optB88-vdW gives trigonal Al$_{2}$BGaP$_{4}$ in P3m1, No. 156 (remark: without LO-TO splitting) a top zone-centre optical mode of 685 1/cm.
Experiment gives GaAs (F-43m) a highest zone-centre phonon of 267.5 cm⁻¹ (zone-centre TO phonon). PET-OMAD-S (machine-learned potential) gives GaAs in P63/mmc (remark: without LO-TO splitting) a top zone-centre optical mode of 175 1/cm.
GGA-PBEsol gives cubic Zr-Zn-Cu compound ZrZnCu$_{4}$ in F-43m, No. 216 (remark: without LO-TO splitting) a top zone-centre optical mode of 352 1/cm.
GGA-PBEsol gives rhombohedral Mg$_{3}$O$_{8}$Si$_{2}$Zn in R-3m, No. 166 (fixed Mg$_{3}$ZnGe$_{2}$O$_{8}$ cell) (remark: without LO-TO splitting) a top zone-centre optical mode of 750 1/cm.
r²SCAN gives GeSn4S5 in R-3m (remark: without LO-TO splitting) a top zone-centre optical mode of 233 1/cm.
LDA predicts that Cd3SnTe4 in I-42m (remark: without LO-TO splitting) has a top zone-centre optical mode of 154 1/cm.
r²SCAN gives cubic YPdP (yttrium palladium phosphide) in F-43m, No. 216 (remark: without LO-TO splitting) a top zone-centre optical mode of 218 1/cm.
GGA-PBEsol predicts that tetragonal La$_{2}$Pd$_{2}$O$_{5}$ (lanthanum palladium oxide) in P4$_{2}$/m, No. 84 (+3% [001]/[110] shear strain) (remark: without LO-TO splitting) has a top zone-centre optical mode of 557 1/cm.
PET-OMat-S (machine-learned potential) predicts that Ni3Sb in Pm-3m (remark: without LO-TO splitting) has a top zone-centre optical mode of 243 1/cm.
When unstrained CuO2Sr (Cmcm) is measured, the highest zone-centre phonon is 580 cm⁻¹ (single crystal, polarized far-infrared reflectivity fit). r²SCAN gives infinite-layer CuO$_{2}$Sr (+0.8% equibiaxial strain in (001)) (remark: without LO-TO splitting) a top zone-centre optical mode of 487 1/cm.
PET-OMAD-S (machine-learned potential) gives orthorhombic Ag-Zr-Zn compound AgZrZn$_{2}$ in Amm2, No. 38 (remark: without LO-TO splitting) a top zone-centre optical mode of 235 1/cm.
rVV10 gives Ti2SnS2Se4 in P3m1 (on the lattice of Hf2SnS2Se4) (remark: doubtful: differences from other cells or methods may come from unequal k-meshes, smearings or other settings; without LO-TO splitting) a top zone-centre optical mode of 301 1/cm.